First-principles data

* C11b Cr2Al in I4/mmm, tetragonal, Au_Cr center, 1 in 18: r2SCAN density of states within about 0.4 eV of the Fermi level 0.662 states/eV per atom
* Pb5STe4 in R-3m, rhombohedral: PET-OMat-S (machine-learned potential) (remark: without LO-TO splitting) highest zone-center phonon frequency 188 cm⁻¹
* (10-10)-oriented Sc3MnAl3Si2 surface in P-62m, hexagonal, 5.7 Å film: HSE06 (remark: not the ground state) net magnetic moment 0.39 μB per atom
* mercuric bromide in P-3m1, trigonal, sheet, 3 layers: r2SCAN+rVV10 computed band gap 2.16 eV [measured: bulk HgBr2 (Cmc21): band gap = 3.3 eV]
* Si7CGe6 in R3, rhombohedral, F_i[0] center, 28-atom cell, from the pure elements: SOGGA (remark: doubtful: it includes the strain energy of another functional's geometry) formation energy -1.87 eV
* (100)-oriented NbMn4P2 surface in P42/mnm, tetragonal, 10.0 Å film: PBEsol (remark: doubtful) mean distance to the nearest neighbour 2.317 Å, distance between the film's outermost nuclei 9.444 Å, shortest distance between two atoms 2.205 Å
* Cu7Zn2 in P-62m, neutral Zn-on-Cu antisite (13-fold site), 27-atom cell, Zn-rich: optPBE-vdW (remark: doubtful: it includes the strain energy of another functional's geometry) formation energy 0.06 eV
* In2CoNiSb2 in R3m: r2SCAN volume 19.6 Å³ per atom
* (10-10)-oriented MgLaRu surface in P-62m, hexagonal, 18.8 Å film: HSE06 (remark: doubtful: it includes the strain energy of another functional's geometry) surface energy 0.73 J/m²
* (101)-oriented Hf4FePt surface in P4/mcc, tetragonal, 6.3 Å film: HSE06 (remark: doubtful: it includes the strain energy of another functional's geometry) surface energy 1.97 J/m²
* (100)-oriented Au4Cu5Zn surface in C2/m, monoclinic, 13.4 Å film: PBEsol surface energy 1.42 J/m²
* (010)-oriented ScTaCo2Bi2 surface in Pmn21, orthorhombic, 8.6 Å film: HSE03+SOC electron affinity 3.89 eV
* CaBi2ZrO6 in R3, Sn substituting for Bi (site 2 of 2), 1 in 8: LDA net spin moment of the cell 0.998 μB, largest spin moment on one atom 0.346 μB
* Sc3Ir2Co in P-3m1, trigonal, V_Ir[0] center (site 2 of 3), 36-atom cell, from the pure elements: vdW-DF2 (remark: doubtful: it includes the strain energy of another functional's geometry) formation energy 1.78 eV
* WMo2S6 in Cm, monoclinic, S_Mo[0] center, 36-atom cell: LDA computed widest gap near the Fermi level 0.338 eV, computed gap between filled and empty levels 0.338 eV
* MgAuIn, (110) film, about 9 Å thick, with Cu for the outermost Au: HSE06 computed band gap 0.00 eV